DFT results

Crystal & Space group & System & lab value & Functional & Remark & Result \\
\hline
AgSrAs & P4$_{2}$/mmc, tetragonal & - & - & PET-OMAD-S (machine-learned potential) & - & Hill-averaged shear modulus G$_{H}$ 11.44 GPa; VRH-averaged elastic modulus E 31.17 GPa; second-order elastic constant C$_{11}$ 117.0 GPa; second-order elastic constant C$_{12}$ 11.51 GPa; second-order elastic constant C$_{13}$ 18.92 GPa; second-order elastic constant C$_{33}$ 41.33 GPa \\
Na2MgZnAs2 & P-4m2 & - & - & PET-MAD-S 1.6 (machine-learned potential) & - & Hill-averaged shear modulus G$_{H}$ 28.02 GPa; VRH-averaged elastic modulus E 68.60 GPa; second-order elastic constant C$_{11}$ 91.33 GPa; second-order elastic constant C$_{12}$ 11.43 GPa; second-order elastic constant C$_{13}$ 21.83 GPa; second-order elastic constant C$_{33}$ 80.28 GPa \\
Sn$_{4}$C$_{3}$Ge & P$\bar{4}$m2, tetragonal & - & - & PET-OMAD-S (machine-learned potential) & - & Hill-averaged shear modulus G$_{H}$ 48.44 GPa; VRH-averaged elastic modulus E 125.0 GPa; second-order elastic constant C$_{11}$ 161.5 GPa; second-order elastic constant C$_{12}$ 57.47 GPa; second-order elastic constant C$_{13}$ 77.78 GPa; second-order elastic constant C$_{33}$ 145.3 GPa \\
ScB$_{2}$AlN$_{4}$ & P$\bar{4}$2m, tetragonal & - & - & MACE-MPA-0+D3(BJ) (machine-learned potential) & - & Hill-averaged shear modulus G$_{H}$ 86.88 GPa; VRH-averaged elastic modulus E 232.5 GPa; second-order elastic constant C$_{11}$ 297.9 GPa; second-order elastic constant C$_{12}$ 200.9 GPa; second-order elastic constant C$_{13}$ 189.4 GPa; second-order elastic constant C$_{33}$ 413.4 GPa \\
Lu2ScTl9 & P-3m1 & - & - & PET-MAD-S 1.6 (machine-learned potential) & - & Hill-averaged shear modulus G$_{H}$ 11.17 GPa; VRH-averaged elastic modulus E 31.24 GPa; second-order elastic constant C$_{11}$ 71.68 GPa; second-order elastic constant C$_{12}$ 42.91 GPa; second-order elastic constant C$_{13}$ 38.42 GPa; second-order elastic constant C$_{33}$ 76.27 GPa \\
In$_{3}$AlP$_{4}$ & Pmm2, orthorhombic & on the lattice of In3AlAs4 & - & PET-OMAD-S+D3(BJ) (machine-learned potential) & - & Hill-averaged shear modulus G$_{H}$ 32.09 GPa; VRH-averaged elastic modulus E 77.84 GPa; Poisson's ratio (Voigt–Reuss–Hill average) 0.213; aggregate compressional wave velocity V$_{P}$ 4.713 km/s; speed of sound (shear waves, polycrystal) 2.847 km/s; θ$_{D}$^el 316.4 K \\
cubic BaTiO3 & Pm-3m & started as Pm-3m & Young's modulus = 120 GPa (cubic, ceramic, above Tc), C11 = 214 GPa (cubic), C12 = 140 GPa (cubic), C44 = 119 GPa (cubic); BaTiO3 (tetragonal, P4mm): shear modulus = 67 GPa (293 K, polycrystal average from single-crystal data), Poisson's ratio = 0.332 (polycrystal, 293 K) & rigid-ion Morse (force field) & - & Hill-averaged shear modulus G$_{H}$ 87.76 GPa; VRH-averaged elastic modulus E 223.2 GPa; second-order elastic constant C$_{11}$ 227.5 GPa; second-order elastic constant C$_{12}$ 130.5 GPa; second-order elastic constant C$_{44}$ 130.5 GPa; Poisson's ratio (Voigt–Reuss–Hill average) 0.272 \\
LaYAl$_{2}$O$_{6}$ & P4/mmm, tetragonal & - & - & SevenNet-l3i5 (machine-learned potential) & - & Hill-averaged shear modulus G$_{H}$ 115.0 GPa; VRH-averaged elastic modulus E 289.2 GPa; second-order elastic constant C$_{11}$ 316.4 GPa; second-order elastic constant C$_{12}$ 143.2 GPa; second-order elastic constant C$_{13}$ 136.6 GPa; second-order elastic constant C$_{33}$ 320.8 GPa \\
HfGeO$_{4}$ (hafnium germanate) & I4$_{1}$md, tetragonal & - & - & PBE & - & Hill-averaged shear modulus G$_{H}$ 96.89 GPa; VRH-averaged elastic modulus E 249.3 GPa; second-order elastic constant C$_{11}$ 373.8 GPa; second-order elastic constant C$_{12}$ 26.35 GPa; second-order elastic constant C$_{13}$ 138.0 GPa \\
wurtzite aluminum phosphide & - & - & - & GFN1-xTB (tight binding) & - & Hill-averaged shear modulus G$_{H}$ 37.04 GPa; VRH-averaged elastic modulus E 94.19 GPa; second-order elastic constant C$_{11}$ 122.7 GPa; second-order elastic constant C$_{12}$ 48.26 GPa; second-order elastic constant C$_{13}$ 33.95 GPa; second-order elastic constant C$_{33}$ 140.7 GPa \\
zinc-blende CdTe & F-43m & - & shear modulus = 13.9 GPa (polycrystal), Young's modulus = 36.5 GPa (polycrystal, 298 K, hot-pressed Irtran), C11 = 53.6 GPa (300 K), C12 = 36.8 GPa (cubic, single crystal), C44 = 20.4 GPa (cubic) & LDA & - & Hill-averaged shear modulus G$_{H}$ 15.32 GPa; VRH-averaged elastic modulus E 41.39 GPa; second-order elastic constant C$_{11}$ 58.46 GPa; second-order elastic constant C$_{12}$ 40.05 GPa; second-order elastic constant C$_{44}$ 21.56 GPa \\
Cd4SSeTe2 & Pm & - & - & Stillinger-Weber (force field) & - & Hill-averaged shear modulus G$_{H}$ 25.97 GPa; VRH-averaged elastic modulus E 66.18 GPa; Poisson's ratio (Voigt–Reuss–Hill average) 0.274; aggregate compressional wave velocity V$_{P}$ 3.838 km/s; speed of sound (shear waves, polycrystal) 2.141 km/s; θ$_{D}$^el 228.7 K \\
Sn$_{2}$NF$_{4}$I & Pmmm, orthorhombic & - & - & PET-MAD-S 1.6 (machine-learned potential) & - & Hill-averaged shear modulus G$_{H}$ 24.96 GPa; VRH-averaged elastic modulus E 66.11 GPa \\
B1 aluminum nitride & - & - & AlN (P63mc): shear modulus = 127 GPa (ceramic, hot pressed, 1% porosity), Young's modulus = 330 GPa (substrate ceramic) & LDA & - & Hill-averaged shear modulus G$_{H}$ 242.8 GPa; VRH-averaged elastic modulus E 559.1 GPa; second-order elastic constant C$_{11}$ 466.8 GPa; second-order elastic constant C$_{12}$ 167.8 GPa; second-order elastic constant C$_{44}$ 336.0 GPa \\
Sr2ScTaO6 & P4/mmm & - & - & SevenNet-0 (machine-learned potential) & - & Hill-averaged shear modulus G$_{H}$ 82.37 GPa; VRH-averaged elastic modulus E 208.8 GPa; second-order elastic constant C$_{11}$ 312.4 GPa; second-order elastic constant C$_{12}$ 78.14 GPa; second-order elastic constant C$_{13}$ 74.68 GPa; second-order elastic constant C$_{33}$ 269.1 GPa \\
Zr$_{3}$Au$_{4}$ & R$\bar{3}$, rhombohedral & - & - & SevenNet-0 (machine-learned potential) & - & Hill-averaged shear modulus G$_{H}$ 17.62 GPa; VRH-averaged elastic modulus E 50.72 GPa; second-order elastic constant C$_{11}$ 166.4 GPa; second-order elastic constant C$_{12}$ 137.3 GPa; second-order elastic constant C$_{13}$ 118.1 GPa; second-order elastic constant C$_{33}$ 169.8 GPa \\
ZrPtGe & F$\bar{4}$3m, cubic & - & - & PET-OMat-S (machine-learned potential) & - & Hill-averaged shear modulus G$_{H}$ 57.11 GPa; VRH-averaged elastic modulus E 151.0 GPa; second-order elastic constant C$_{11}$ 198.2 GPa; second-order elastic constant C$_{12}$ 113.3 GPa; second-order elastic constant C$_{44}$ 69.66 GPa; Poisson's ratio (Voigt–Reuss–Hill average) 0.322 \\
In$_{3}$SbAs$_{2}$ & P3m1, trigonal & - & - & PBEsol & doubtful: the k-mesh, or the interpolation on it, may be too coarse & Hill-averaged shear modulus G$_{H}$ 20.84 GPa; VRH-averaged elastic modulus E 54.91 GPa; second-order elastic constant C$_{11}$ 79.65 GPa; second-order elastic constant C$_{12}$ 40.63 GPa; Poisson's ratio (Voigt–Reuss–Hill average) 0.317; theoretical Vickers hardness (H$_{v}$, empirical model) 3.147 GPa \\
IrCoSi$_{2}$ & P2$_{1}$, monoclinic & - & - & PBE & - & Hill-averaged shear modulus G$_{H}$ 83.07 GPa; VRH-averaged elastic modulus E 223.1 GPa \\
Mg$_{14}$ZnIn & Amm2, orthorhombic & - & - & PET-OMat-S (machine-learned potential) & - & Hill-averaged shear modulus G$_{H}$ 17.00 GPa; VRH-averaged elastic modulus E 43.77 GPa; Poisson's ratio (Voigt–Reuss–Hill average) 0.287; aggregate compressional wave velocity V$_{P}$ 4.846 km/s; speed of sound (shear waves, polycrystal) 2.646 km/s; θ$_{D}$^el 312.4 K \\
Pb2SiC & Cm & - & - & LDA & - & Hill-averaged shear modulus G$_{H}$ 22.88 GPa; VRH-averaged elastic modulus E 62.02 GPa; Poisson's ratio (Voigt–Reuss–Hill average) 0.355; aggregate compressional wave velocity V$_{P}$ 3.299 km/s; speed of sound (shear waves, polycrystal) 1.564 km/s; θ$_{D}$^el 192.4 K \\
BiNb$_{2}$SbS$_{4}$ & P$\bar{3}$m1, trigonal & - & - & PET-OMAD-S (machine-learned potential) & - & Hill-averaged shear modulus G$_{H}$ 23.85 GPa; VRH-averaged elastic modulus E 65.24 GPa; second-order elastic constant C$_{11}$ 139.3 GPa; second-order elastic constant C$_{12}$ 61.90 GPa; second-order elastic constant C$_{13}$ 34.49 GPa; second-order elastic constant C$_{33}$ 200.9 GPa \\
Ge$_{3}$STe$_{2}$ & I4/mmm, tetragonal & - & - & MACE-MPA-0 (machine-learned potential) & - & Hill-averaged shear modulus G$_{H}$ 29.94 GPa; VRH-averaged elastic modulus E 75.55 GPa; second-order elastic constant C$_{11}$ 93.69 GPa; second-order elastic constant C$_{12}$ 56.54 GPa; second-order elastic constant C$_{13}$ 12.88 GPa; second-order elastic constant C$_{33}$ 123.7 GPa \\
trigonal tellurium & - & - & shear modulus = 16.7 GPa (A8), Young's modulus = 41 GPa, C11 = 33 GPa, C12 = 9 GPa (single crystal, 293 K, ultrasonic), C13 = 25.7 GPa (trigonal, single crystal, 298 K), C33 = 70.8 GPa (single crystal) & PBE+D3(BJ) & - & Hill-averaged shear modulus G$_{H}$ 24.31 GPa; VRH-averaged elastic modulus E 59.99 GPa; second-order elastic constant C$_{11}$ 57.46 GPa; second-order elastic constant C$_{12}$ 13.10 GPa; second-order elastic constant C$_{13}$ 33.59 GPa; second-order elastic constant C$_{33}$ 84.04 GPa \\